Calculations on Zr<sub>3</sub>SiO<sub>8</sub> in I-42m with hybrid DFT (HSE06) yield a calculated direct band gap of 5.86 eV.

Calculations on cinnabar-type mercuric selenide with hybrid DFT (HSE06) yield a calculated direct band gap of 1.49 eV. Measurements on HgSe (F-43m) find a band gap of 0.0 eV (zero-gap material).

With HSE06+D3, we obtain for hafnium dibromide (HfBr<sub>2</sub>) in P6<sub>3</sub>/mmc a calculated direct band gap of 1.99 eV, a calculated band gap with SOC of 0.99 eV, a calculated density of 8.18 g/cm3 and a decomposition energy ΔE<sub>d</sub> (compound minus competing phases) of 9 meV per atom.

With hybrid DFT (HSE06), we obtain for Rb<sub>2</sub>CdGeTe<sub>4</sub> in Fddd a calculated direct band gap of 1.46 eV and a calculated band gap with SOC of 1.29 eV.

With hybrid DFT (HSE06), we obtain for Ca<sub>2</sub>PtO<sub>4</sub> in Pbca a calculated direct band gap of 2.41 eV.

Calculations on MgSc<sub>2</sub>O<sub>4</sub> in Imma with DFT (r2SCAN) yield a calculated direct band gap of 3.48 eV.

Calculations on 2H-LiTaSe<sub>2</sub> in P6<sub>3</sub>/mmc with hybrid DFT (HSE06) yield a calculated direct band gap of 1.88 eV, a calculated density of 8.08 g/cm3 and a decomposition energy ΔE<sub>d</sub> (compound minus competing phases) of -20 meV per atom.

Calculations on K2Na2LiIn5O10 in R-3m with hybrid DFT (HSE06) yield a calculated direct band gap of 3.73 eV.

With hybrid DFT (HSE06), we obtain for GaZr<sub>2</sub>TaO<sub>8</sub> in P-1 a calculated direct band gap of 5.38 eV.

With hybrid DFT (HSE06), we obtain for Ba<sub>11</sub>Cd<sub>6</sub>Sb<sub>12</sub> in C2/m a calculated direct band gap of 0.68 eV.

Calculations on ScTa<sub>3</sub>O<sub>6</sub> in P6<sub>3</sub>22 with hybrid DFT (HSE06) yield a calculated direct band gap of 2.06 eV, a calculated band gap with SOC of 1.89 eV and a calculated density of 9.64 g/cm3.

With hybrid DFT (HSE06), we obtain for alpha-RuP4 in P21/c a calculated direct band gap of 1.61 eV. Experiment gives RuP4 (P21/c) a band gap of 0.38 eV (r, CdP4 type, powder, 300 to 500 K, thermal gap, twice the resistivity activation energy, resistivity vs temperature).

Calculations on thionyl fluoride (SOF<sub>2</sub>) in Pca2<sub>1</sub> with HSE06+D3 yield a calculated direct band gap of 7.33 eV, a calculated density of 2.05 g/cm3 and a decomposition energy ΔE<sub>d</sub> (compound minus competing phases) of 5 meV per atom.

With hybrid DFT (HSE06), we obtain for ZnBe<sub>3</sub>Se<sub>4</sub> in P-43m a calculated direct band gap of 3.56 eV.

With hybrid DFT (HSE06), we obtain for LaSmZr<sub>2</sub>O<sub>7</sub> in Imma (remark: 4f levels left out) a calculated direct band gap of 5.22 eV.

Calculations on GeTe<sub>2</sub>Se<sub>2</sub>S<sub>6</sub>O<sub>18</sub>F<sub>6</sub> in P-1 with HSE06+D3 yield a calculated direct band gap of 2.09 eV, a calculated density of 3.11 g/cm3 and a decomposition energy ΔE<sub>d</sub> (compound minus competing phases) of 27 meV per atom.

Calculations on ZnIn<sub>2</sub>GeN<sub>4</sub> in Pc with r2SCAN+rVV10 yield a calculated direct band gap of 0.81 eV.

With r2SCAN+U, we obtain for α-SnO in P4/nmm a calculated direct band gap of 2.36 eV. When it is measured, the smallest direct gap is 2.27 eV.

With hybrid DFT (HSE06), we obtain for Cs<sub>2</sub>ZnAlAs<sub>2</sub>Br in I-4m2 a calculated direct band gap of 1.16 eV.

With r2SCAN+U, we obtain for Li<sub>3</sub>MoO<sub>4</sub> in Pc a calculated direct band gap of 1.33 eV.

Calculations on Zn2GeO4 in I-42d with hybrid DFT (HSE06) yield a calculated direct band gap of 3.89 eV. As measured, Zn2GeO4 (R-3) has a band gap of 4.68 eV.

Calculations on Rb<sub>2</sub>GeBr<sub>6</sub> in Fm-3m with hybrid DFT (HSE06) yield a calculated direct band gap of 1.60 eV and a calculated band gap with SOC of 1.50 eV.

With HSE06+D3, we obtain for AgAuInGaTe<sub>4</sub> in I-4 a calculated direct band gap of 0.82 eV, a calculated density of 6.82 g/cm3 and a decomposition energy ΔE<sub>d</sub> (compound minus competing phases) of 18 meV per atom.

With DFT (r2SCAN), we obtain for ordered K<sub>0.5</sub>Na<sub>0.5</sub>AlTe<sub>2</sub> in P4/mcc a calculated direct band gap of 1.96 eV.

Calculations on SrPt<sub>2</sub>As<sub>2</sub> in Pbcn with hybrid DFT (HSE06) yield a calculated direct band gap of 1.21 eV, a calculated density of 9.51 g/cm3 and a decomposition energy ΔE<sub>d</sub> (compound minus competing phases) of 18 meV per atom.

With DFT-PBEsol, we obtain for K2LiAsO4 in P21/c a calculated direct band gap of 3.84 eV.

Calculations on CsTl3Br4 in Pm-3m with hybrid DFT (HSE06) yield a calculated direct band gap of 2.98 eV.

With hybrid DFT (HSE06), we obtain for Rb2Al6Ge2Sb3As in Pm a calculated direct band gap of 0.52 eV, a calculated band gap with SOC of 0.28 eV, a calculated density of 3.79 g/cm3 and a decomposition energy ΔE<sub>d</sub> (compound minus competing phases) of 42 meV per atom.

Calculations on sodium orthoniobate (Na<sub>3</sub>NbO<sub>4</sub>) in P2/c with hybrid DFT (HSE06) yield a calculated direct band gap of 5.65 eV.

With r2SCAN+rVV10, we obtain for In2TeSe4 in C2/m a calculated direct band gap of 1.34 eV.

With hybrid DFT (HSE06), we obtain for NaAlTe<sub>2</sub> in I4/mcm a calculated direct band gap of 2.03 eV.

With hybrid DFT (HSE06), we obtain for tungsten sulfoselenide (WSeS) in P-6m2 a calculated direct band gap of 1.27 eV. As measured, WSeS (alloy, P63/mmc) has an optical gap of 1.77 eV (1 layer, micro-photoluminescence peak).